Simulation summary

PBE0@PBE predicts that Ba2CaMoO6 (Fm-3m) has a computed Eg^dir of 4.695 eV.
DFT-LDA predicts that the (11-20) facet of AlGa2As3 (P3m1) (8.1 Å film) has a computed Eg^dir of 1.327 eV.
HSE gives the (001) facet of cesium triiodide (Pnma) (15.7 Å film) a computed Eg^dir of 2.831 eV. In experiments on bulk CsI3 (Pnma), the band gap is 1.79 eV (single crystal).
PBE+U gives the (100) facet of Cu3InO2 (P2) (4.6 Å film) a computed Eg^dir of 1.183 eV.